Computed values

We ran r2SCAN0 on LuCo3B2 (P6/mmm) and found that its T_Debye is 541 K. Measurements on it find a Debye temperature of 476 K (calorimetric, specific heat).
When CsYCdSe3 (Cmcm) is calculated with r2SCANh, the calculated VBM–CBM gap is 3.26 eV. Experimentally, it has an optical gap of 2.54 eV (for light along the 11.1 Å axis, at an unstated temperature, by optical absorption, on a single crystal).